Simulation summary

According to HSE, Lu₂MgAl₄HfO₁₂ in Pm has an electronic permittivity of 3.63, a lowest optical vibration at Γ of 109 cm⁻¹ and a highest vibration at Γ, with the longitudinal shift of 815 cm⁻¹.
At the r²SCAN level, kyanite (Al₂SiO₅) in P1̄ shows an electronic permittivity of 2.92, a lowest optical vibration at Γ of 179 cm⁻¹ and a highest vibration at Γ, with the longitudinal shift of 1095 cm⁻¹.
According to r²SCAN, Ba2BeO3 in C2/m has an electronic permittivity of 3.63, a lowest optical vibration at Γ of -100 cm⁻¹ and a highest vibration at Γ, with the longitudinal shift of 1022 cm⁻¹.
At the HSE level, ZnHfTa₂O₈ in P2 shows an electronic permittivity of 4.35, a lowest optical vibration at Γ of 99 cm⁻¹ and a highest vibration at Γ, with the longitudinal shift of 860 cm⁻¹.
At the HSE level, ThHf₂O₆ in P2₁/c shows an electronic permittivity of 4.28, a lowest optical vibration at Γ of 50 cm⁻¹ and a highest vibration at Γ, with the longitudinal shift of 789 cm⁻¹.
According to HSE, Ho₂MgGeO₆ in P2₁/c has an electronic permittivity of 3.75, a lowest optical vibration at Γ of 89 cm⁻¹ and a highest vibration at Γ, with the longitudinal shift of 705 cm⁻¹.
At the r²SCAN level, La₃InO₆ in P2₁/c shows an electronic permittivity of 4.39, a lowest optical vibration at Γ of 58 cm⁻¹ and a highest vibration at Γ, with the longitudinal shift of 595 cm⁻¹.
At the r²SCAN level, ThHfO₄ in C2/c shows an electronic permittivity of 4.43, a lowest optical vibration at Γ of 104 cm⁻¹ and a highest vibration at Γ, with the longitudinal shift of 700 cm⁻¹.
According to r²SCAN, palmierite-type Ba₃Nb₂O₈ has an electronic permittivity of 3.56, a lowest optical vibration at Γ of -47 cm⁻¹ and a highest vibration at Γ, with the longitudinal shift of 873 cm⁻¹.
According to r²SCAN, monoclinic indium tantalate has an electronic permittivity of 4.49, a lowest optical vibration at Γ of 108 cm⁻¹ and a highest vibration at Γ, with the longitudinal shift of 820 cm⁻¹.
According to HSE, lanthanum tantalate in P2/c has an electronic permittivity of 4.08, a lowest optical vibration at Γ of 103 cm⁻¹ and a highest vibration at Γ, with the longitudinal shift of 829 cm⁻¹. Experiment gives LaTaO4 (monoclinic P21/c) an electronic permittivity of 4.63 (ceramic, 300 K, infrared reflectivity fit).
According to r²SCAN, Sc₂HfO₅ in Cmc2₁ has an electronic permittivity of 3.88, a lowest optical vibration at Γ of 90 cm⁻¹ and a highest vibration at Γ, with the longitudinal shift of 817 cm⁻¹.
At the r²SCAN level, Hf₂B₂O₇ in Pnma shows an electronic permittivity of 3.92, a lowest optical vibration at Γ of 80 cm⁻¹ and a highest vibration at Γ, with the longitudinal shift of 1183 cm⁻¹.
At the r²SCAN level, yttrium orthoaluminate in R3̄c shows an electronic permittivity of 3.94, a lowest optical vibration at Γ of 39 cm⁻¹ and a highest vibration at Γ, with the longitudinal shift of 788 cm⁻¹. When YAlO3 (orthorhombic distorted perovskite (Pbnm), Pnma) is measured, the electronic permittivity is 3.677 (single crystal, along a, 300 K, spectroscopic ellipsometry).
According to HSE, yttrium zirconate in Ama2 has an electronic permittivity of 4.10, a lowest optical vibration at Γ of 72 cm⁻¹ and a highest vibration at Γ, with the longitudinal shift of 804 cm⁻¹.
At the r²SCAN level, In₂Te₂Se in Cc shows an electronic permittivity of 8.08.